When wurtzite indium(III) arsenide (external pressure of 2 GPa) is calculated with GFN1-xTB (tight binding), the volume is 27.2 Å³ per atom. As measured, InAs (F-43m) at ambient pressure has a volume of 27.79 Å³/atom (diffraction).